DFT results

| Crystal | Symmetry | Case | Method | Remark | Result | experiment |
|---|---|---|---|---|---|---|
| hexagonal Y2InGaSe6 | P-6m2 | 16 GPa | GGA-PBE | doubtful | D(E) averaged from about 0.2 eV below to about 0.2 eV above EF 0.023 states/eV per atom | - |
| trigonal SnMoS3Se | P3m1 | - | GGA-PBEsol | doubtful | D(E) averaged from about 0.2 eV below to about 0.2 eV above EF 0.188 states/eV per atom | - |
| B2 RuNb | - | - | r2SCAN+rVV10 | - | D(E) averaged from about 0.2 eV below to about 0.2 eV above EF 1.548 states/eV per atom; avg. Fermi velocity vF 3.460 10⁵ m/s | - |
| hexagonal WRh3 | P63/mmc | - | r²SCAN | - | D(E) averaged from about 0.2 eV below to about 0.2 eV above EF 0.745 states/eV per atom | - |
| SnSi3 | C2/m | on the lattice of GeSi3 | GGA-PBE | - | D(E) averaged from about 0.2 eV below to about 0.2 eV above EF 0.174 states/eV per atom | - |
| monoclinic IrPt3Si4 | Pm | - | TPSS | - | D(E) averaged from about 0.2 eV below to about 0.2 eV above EF 0.241 states/eV per atom | - |
| tetragonal TlGaBi2 | P-4m2 | constrained to the InGaBi2 lattice | GGA-PBE | doubtful | D(E) averaged from about 0.2 eV below to about 0.2 eV above EF 0.289 states/eV per atom | - |
| hexagonal ZnPbSi | P63/mmc | - | r²SCAN | doubtful | D(E) averaged from about 0.2 eV below to about 0.2 eV above EF 0.455 states/eV per atom | - |
| Zr3VC4 | Pm-3m | +2% biaxial strain in the (110) plane | r2SCAN+rVV10 | - | D(E) averaged from about 0.2 eV below to about 0.2 eV above EF 0.334 states/eV per atom | - |
| orthorhombic CoPt2Al2 | Imm2 | - | GGA-PBE | - | D(E) averaged from about 0.2 eV below to about 0.2 eV above EF 0.650 states/eV per atom | - |
| Al | - | 8 GPa | GGA-PBEsol | - | D(E) averaged from about 0.2 eV below to about 0.2 eV above EF 0.365 states/eV per atom; avg. Fermi velocity vF 14.71 10⁵ m/s; direction-averaged ωp 12.41 eV; product of resistivity and electron mean free path, averaged over directions 5.038 10⁻¹⁶ Ω m² | Al (Fm-3m) at ambient pressure: plasma energy = 14.98 eV, product of resistivity and mean free path = 7.6 10⁻¹⁶ Ω m² (single crystal, by Fuchs' model, residual resistivity against thickness) |
| orthorhombic IrCu3 | Cmmm | - | GGA-PBE | - | D(E) averaged from about 0.2 eV below to about 0.2 eV above EF 0.669 states/eV per atom; avg. Fermi velocity vF 3.920 10⁵ m/s | - |
| monoclinic TaWMoP3 | Cm | under biaxial strain of -2% in the (100) plane | GGA-PBE | - | D(E) averaged from about 0.2 eV below to about 0.2 eV above EF 0.480 states/eV per atom; energy relative to the unstrained structure 15.97 meV per atom; half-trace of the in-plane stress tensor (compression negative) -8.670 GPa | - |
| BeNi | Pm-3m | -1.6% biaxial strain in the (001) plane | GGA-PBE | - | D(E) averaged from about 0.2 eV below to about 0.2 eV above EF 0.399 states/eV per atom; avg. Fermi velocity vF 5.284 10⁵ m/s; half-trace of the in-plane stress tensor (compression negative) -1.605 GPa | - |
| rock-salt SiC | - | - | PBEsol+D3(BJ) | - | D(E) averaged from about 0.2 eV below to about 0.2 eV above EF 0.127 states/eV per atom; energy difference ΔE with respect to the zincblende phase 594.3 meV per atom | - |
| WO2 | P42/mnm | on the lattice of CrO2 | PW91 | - | D(E) averaged from about 0.2 eV below to about 0.2 eV above EF 0.539 states/eV per atom | - |
| tetragonal Zr2HfCN2 | I4/mmm | - | GGA-PBE | - | D(E) averaged from about 0.2 eV below to about 0.2 eV above EF 0.254 states/eV per atom | - |
| PtCoNi2Si4 | Pm | +1.6% uniaxial strain along [010], other dimensions held | GGA-PBEsol | - | D(E) averaged from about 0.2 eV below to about 0.2 eV above EF 0.287 states/eV per atom; energy relative to the unstrained structure 2.248 meV per atom; axial stress under uniaxial loading (tensile positive) 3.822 GPa | - |
| B2 CoGa | - | -3.6% strain along [110], no Poisson relaxation | GGA-PBE | - | D(E) averaged from about 0.2 eV below to about 0.2 eV above EF 0.589 states/eV per atom; avg. Fermi velocity vF 2.790 10⁵ m/s; axial stress under uniaxial loading (tensile positive) -12.03 GPa | - |
| hexagonal IrZn | P63/mmc | constrained to the IrSn lattice | r²SCAN | doubtful | D(E) averaged from about 0.2 eV below to about 0.2 eV above EF 1.280 states/eV per atom; avg. Fermi velocity vF 3.323 10⁵ m/s | - |
| cubic ScN | - | uniaxial strain ε = -2.4% along [110] | GGA-PBEsol | - | D(E) averaged from about 0.2 eV below to about 0.2 eV above EF 0.032 states/eV per atom; energy relative to the unstrained structure 8.610 meV per atom; axial stress under uniaxial loading (tensile positive) -10.19 GPa | - |
| tetragonal Ba2BiTaO6 | P4/mmm | - | revPBE | - | D(E) averaged from about 0.2 eV below to about 0.2 eV above EF 0.096 states/eV per atom | - |
| trigonal GaVCSn | P3m1 | constrained to the GaVCGe lattice | GGA-PBE | - | D(E) averaged from about 0.2 eV below to about 0.2 eV above EF 0.637 states/eV per atom; avg. Fermi velocity vF 2.705 10⁵ m/s | - |
| A15-type V3Ge | - | - | GGA-PBE | - | D(E) averaged from about 0.2 eV below to about 0.2 eV above EF 1.492 states/eV per atom | - |
| orthorhombic Au2PbP2 | Cmcm | - | GGA-PBE | - | D(E) averaged from about 0.2 eV below to about 0.2 eV above EF 0.323 states/eV per atom | - |
| orthorhombic MnCoPdNi | Pmm2 | - | GGA-PBEsol | - | D(E) averaged from about 0.2 eV below to about 0.2 eV above EF 0.862 states/eV per atom; avg. Fermi velocity vF 2.622 10⁵ m/s; spin polarization P close to the Fermi level -40.20 %; highest spin magnetic moment among all atomic sites 3.323 Bohr magnetons | - |
| orthorhombic Fe2PtNi | Pmmm | under biaxial strain of +3% in the (001) plane | r²SCAN | - | D(E) averaged from about 0.2 eV below to about 0.2 eV above EF 0.606 states/eV per atom; avg. Fermi velocity vF 4.469 10⁵ m/s; spin polarization P close to the Fermi level -59.05 %; highest spin magnetic moment among all atomic sites 3.241 Bohr magnetons | - |
| orthorhombic TaVWN3 | Amm2 | uniaxial strain ε = +1.2% along [001] | TPSS | - | D(E) averaged from about 0.2 eV below to about 0.2 eV above EF 0.432 states/eV per atom | - |
| tetragonal Cu3Ni2 | P4/mmm | - | revTPSS | doubtful | D(E) averaged from about 0.2 eV below to about 0.2 eV above EF 0.923 states/eV per atom | - |
| orthorhombic CrB | - | under biaxial strain of +1.6% in the (001) plane | revPBE | - | D(E) averaged from about 0.2 eV below to about 0.2 eV above EF 0.698 states/eV per atom; avg. Fermi velocity vF 3.290 10⁵ m/s | - |
| tetragonal MnFePt6 | P4/mmm | uniaxial strain ε = +1% along [110] | r²SCAN | - | D(E) averaged from about 0.2 eV below to about 0.2 eV above EF 0.637 states/eV per atom; spin polarization P close to the Fermi level 6.40 %; highest spin magnetic moment among all atomic sites 4.090 Bohr magnetons; energy relative to the unstrained structure 1.220 meV per atom; axial stress under uniaxial loading (tensile positive) 2.463 GPa | - |
| hexagonal WN | P63mc | constrained to the NbN lattice | optB86b-vdW | - | D(E) averaged from about 0.2 eV below to about 0.2 eV above EF 0.833 states/eV per atom; avg. Fermi velocity vF 2.972 10⁵ m/s | - |